Calculated properties

SCAN gives SrPb3 [Pm-3m] a density of states within about 0.2 eV of the Fermi energy of 0.331 states/eV per atom. PET-OMat-S (machine-learned potential) predicts that LiNbO3 (LN) [No. 12] has a cell volume per atom of 13.0 Å3/atom. In the lab, LiNbO3 (R3c) shows a volume of 10.62 Å³/atom (diffraction).